compound	symmetry	system	functional	result	experiment
SnCSi6	Cm	-	DFT (PBEsol)	volume 18.6 Å³ per atom	-
FeCoNi	I4mm	-	DFT (PBEsol)	near-Fermi-level density of states (DOS, window half-width ≈ 0.2 eV) 1.123 states/eV per atom; ⟨vF⟩ 2.651 10⁵ m/s; spin polarisation in the vicinity of the Fermi level -65.75 %; VRH shear modulus G 81.52 GPa; VRH Young's modulus 216.8 GPa; C11 359.6 GPa	FeCoNi (alloy, Fm-3m): Young's modulus 174 GPa (isotropic average from single-crystal sound velocities); FeCoNi (Fm-3m): shear modulus 60 GPa (polycrystal)
cubic K2LiTlCl6	Fm-3m	-	DFT (PBEsol)	minimum optical phonon frequency ω_min at the Γ point (imaginary modes negative) -63.49 cm-1; average high-frequency dielectric constant 3.326; static refractive index n(0) averaged over directions 1.824; birefringence (ne − no) 0.000	-
trigonal NbMoSe3Te	P3m1	-3% biaxial strain in (0001), no Poisson relaxation	rVV10	calculated E_gap 0.00 eV	-
orthorhombic Cd5Hg2S6Se	Imm2	+2% axial strain in the [100] direction	HSE06 hybrid DFT	volume 26.2 Å³ per atom	-
tetragonal ScPtRh2	P4/mmm	at p = 10 GPa	r2SCAN meta-GGA	minimum optical phonon frequency ω_min at the Γ point (imaginary modes negative) 160.9 cm-1	-
tetragonal Cs2SrF4	I4/mmm	-	BLYP	volume 25.9 Å³ per atom	-
tetragonal Gd2BiO2	I4/mmm	biaxial ε∥ = -2%, (001) plane	PBEsol+SOC	near-Fermi-level density of states (DOS, window half-width ≈ 0.2 eV) 0.146 states/eV per atom; largest single-site spin moment (m_max) 6.722 μB; largest absolute orbital contribution to an atom's magnetic moment 0.032 μB	-
monoclinic InAl3AsSb3	Cm	+3% biaxial strain in (001), no Poisson relaxation	r²SCAN+D4	E(ε) − E(0) 20.37 meV/atom; mean biaxial stress (tension positive) 3.561 GPa	-
orthorhombic TiMoGe2Si2	Amm2	-	HSE03	near-Fermi-level density of states (DOS, window half-width ≈ 0.2 eV) 0.356 states/eV per atom	-
PbHg2TeSSe	P21	-	DFT (PBEsol)	E_form -0.20 eV per atom	-
orthorhombic In4AlAs2Bi3	Imm2	-	SOGGA	near-Fermi-level density of states (DOS, window half-width ≈ 0.2 eV) 0.064 states/eV per atom	-